Calculations on Cu3TaS3Te in R3m (+2.25% shear strain between [0001] and [1-100]) with PBEsol yield a calculated minimum direct band gap of 1.995 eV. Calculations on GaBAs<sub>2</sub> in R3m (+1% biaxial strain in the (10-10) plane, other dimensions held) with SOGGA11-X yield a calculated minimum direct band gap of 2.647 eV. Calculations on ordered Mg<sub>0.75</sub>Zn<sub>0.25</sub>O in P-43m with HSE06 yield a calculated minimum direct band gap of 4.339 eV. Calculations on ordered AgCl<sub>0.75</sub>Br<sub>0.25</sub> in I-42m (-1.5% uniaxial strain along [001]) with HSE06 yield a calculated minimum direct band gap of 2.623 eV. Calculations on BeZn<sub>5</sub>SSe<sub>5</sub> in Pm with DD-r2SCANH yield a calculated minimum direct band gap of 3.202 eV. With WC, we obtain for chalcopyrite-type zinc silicon diphosphide a calculated minimum direct band gap of 1.196 eV. When it is measured, the smallest direct gap is 3.03 eV (80 K, thermoreflection). Calculations on Be<sub>2</sub>Zn<sub>3</sub>S<sub>4</sub>Se in I-4m2 (+3.6% shear strain between [100] and [001]) with GW (G0W0@r2SCAN) yield a calculated minimum direct band gap of 4.183 eV. Calculations on Sr<sub>2</sub>ZnSe<sub>2</sub>F<sub>2</sub> in P-4m2 (on the lattice of Sr2ZnTe2F2) with r2SCAN yield a calculated minimum direct band gap of 1.957 eV. With HSE06, we obtain for Na<sub>2</sub>Bi<sub>2</sub>O<sub>2</sub>SSe in P4mm (+1.5% uniaxial strain along [001], other dimensions held) a calculated minimum direct band gap of 2.070 eV. With HISS, we obtain for InGa3AlN5 in R3m (-1.6% biaxial strain in the (0001) plane) a calculated minimum direct band gap of 2.821 eV, a strain energy per atom of 8.702 meV/atom and a mean in-plane stress (negative in compression) of -7.616 GPa. With RS-DDH, we obtain for Sr2OPo in P4/nmm (+4.5% shear strain between [001] and [110]) a calculated minimum direct band gap of 2.931 eV. With RS-DDH+SOC, we obtain for bismuth selenide bromide (BiSeBr) in P6<sub>3</sub>mc (+0.75% biaxial strain in the (0001) plane) a calculated minimum direct band gap of 1.182 eV. Measurements on BiSeBr (Pnma) find a smallest direct gap of 1.54 eV (film, room-temperature photoluminescence peak).